Compound & Symmetry & Theory & Remark & Result & experiment \\
\hline
LiCa7Te8F48 & R3m & r2SCAN0 & the magnetic order is undecided & max. atomic moment 0.07 Bohr magnetons; magnetic polarization J 0.01 T & - \\
Ca4Tc5O20 & I41/a & DFT (r2SCAN) & the magnetic order is undecided & max. atomic moment 0.30 Bohr magnetons; magnetic polarization J 0.08 T; spin polarization ratio at the Fermi energy (absolute value) 100 %; energy by which FM order is favored over the best competing order -1 meV per magnetic atom & - \\
Ti3Ga2O8 & R-3m & DFT (r2SCAN) & the magnetic order is undecided & max. atomic moment 0.23 Bohr magnetons; magnetic polarization J 0.07 T; spin polarization ratio at the Fermi energy (absolute value) 99 %; energy by which FM order is favored over the best competing order 1 meV per magnetic atom & - \\
Nb6Sc5ZnO24 & P1 & DFT (r2SCAN) & the magnetic order is undecided & max. atomic moment 0.69 Bohr magnetons; magnetic polarization J 0.03 T; energy by which FM order is favored over the best competing order 0.0 meV per magnetic atom & - \\
Ni6Sc2B & Fm-3m & DFT (r2SCAN) & the magnetic order is undecided & max. atomic moment 0.15 Bohr magnetons; magnetic polarization J 0.09 T; spin polarization ratio at the Fermi energy (absolute value) 50 %; energy by which FM order is favored over the best competing order 3 meV per magnetic atom & - \\
V6RuUCu4O24 & P21/c & r2SCAN+U+rVV10 & - & max. atomic moment 1.06 Bohr magnetons; magnetic polarization J 0.00 T; energy by which FM order is favored over the best competing order -2 meV per magnetic atom & - \\
VGeSi & P4/nmm & DFT (r2SCAN) & - & max. atomic moment 0.68 Bohr magnetons; magnetic polarization J 0.00 T; spin polarization ratio at the Fermi energy (absolute value) 0.00 %; energy by which FM order is favored over the best competing order -9 meV per magnetic atom & - \\
Sr4AgO6 & C2/c & DFT (r2SCAN) & - & max. atomic moment 0.35 Bohr magnetons; magnetic polarization J 0.00 T; energy by which FM order is favored over the best competing order -7 meV per magnetic atom & - \\
MnReAsO7 & P-3 & r2SCAN+U+rVV10 & - & max. atomic moment 4.19 Bohr magnetons; magnetic polarization J 0.00 T; energy by which FM order is favored over the best competing order -5 meV per magnetic atom & - \\
Ta24Li5Se49 & P3m1 & r2SCAN+rVV10 & the magnetic order is undecided & max. atomic moment 0.38 Bohr magnetons; magnetic polarization J 0.04 T; spin polarization ratio at the Fermi energy (absolute value) 19 % & - \\
Cd31CmAsTe23S8 & Cm & r2SCAN+rVV10 & the magnetic order is undecided & max. atomic moment 6.71 Bohr magnetons; magnetic polarization J 0.04 T; energy by which FM order is favored over the best competing order 0.0 meV per magnetic atom & - \\
Ga7Ni24Fe & Pm-3m & DFT (r2SCAN) & - & max. atomic moment 3.22 Bohr magnetons; magnetic polarization J 0.40 T; spin polarization ratio at the Fermi energy (absolute value) 53 % & - \\
Mn2AlB & Cmcm & DFT (r2SCAN) & - & max. atomic moment 3.13 Bohr magnetons; magnetic polarization J 0.00 T; spin polarization ratio at the Fermi energy (absolute value) 0.00 %; energy by which FM order is favored over the best competing order -23 meV per magnetic atom & - \\
perovskite praseodymium chromite & - & r2SCAN+U & 4f moments left out & max. atomic moment 2.38 Bohr magnetons; magnetic polarization J 0.00 T; energy by which FM order is favored over the best competing order -53 meV per magnetic atom & ordered moment 2.34 μB (orthorhombic perovskite, for Cr, 10 K, neutron powder diffraction) \\
Hf3Gd2 & Cmcm & DFT (r2SCAN) & - & max. atomic moment 7.35 Bohr magnetons; magnetic polarization J 1.31 T; spin polarization ratio at the Fermi energy (absolute value) 13 %; energy by which FM order is favored over the best competing order 4 meV per magnetic atom & - \\
CrVP & Pnma & r2SCAN+rVV10 & - & max. atomic moment 1.73 Bohr magnetons; magnetic polarization J 0.00 T; spin polarization ratio at the Fermi energy (absolute value) 0.00 %; energy by which FM order is favored over the best competing order -13 meV per magnetic atom & - \\
V3La4SiO16 & C2 & r2SCAN+U & the magnetic order is undecided & max. atomic moment 0.34 Bohr magnetons; magnetic polarization J 0.03 T; energy by which FM order is favored over the best competing order 0.0 meV per magnetic atom & - \\
gadolinium pyrogermanate & Fd-3m & DFT (r2SCAN) & - & max. atomic moment 6.80 Bohr magnetons; magnetic polarization J 0.00 T; energy by which FM order is favored over the best competing order -4 meV per magnetic atom & - \\
VMnO3-I & - & DFT (r2SCAN) & - & max. atomic moment 3.91 Bohr magnetons; magnetic polarization J 0.00 T; energy by which FM order is favored over the best competing order -12 meV per magnetic atom & - \\
VSnO4 & Cmmm & r2SCAN+rVV10 & - & max. atomic moment 0.81 Bohr magnetons; magnetic polarization J 0.18 T; energy by which FM order is favored over the best competing order 2 meV per magnetic atom & - \\
Sn12Ge11OsO48 & Cmmm & B3LYP & the magnetic order is undecided & max. atomic moment 1.00 Bohr magnetons; magnetic polarization J 0.03 T & - \\
Fe3Mn4MgLa7O24 & R3 & r2SCAN+U & - & max. atomic moment 3.87 Bohr magnetons; magnetic polarization J 0.68 T; energy by which FM order is favored over the best competing order 2 meV per magnetic atom & - \\
GdBiV5O14(PO4) & P1 & DFT (r2SCAN) & the magnetic order is undecided & max. atomic moment 6.89 Bohr magnetons; magnetic polarization J 0.22 T; energy by which FM order is favored over the best competing order 0.0 meV per magnetic atom & - \\
VGaF5 & C2/c & r2SCAN+U & the magnetic order is undecided & max. atomic moment 2.25 Bohr magnetons; magnetic polarization J 0.41 T; energy by which FM order is favored over the best competing order 0.0 meV per magnetic atom & - \\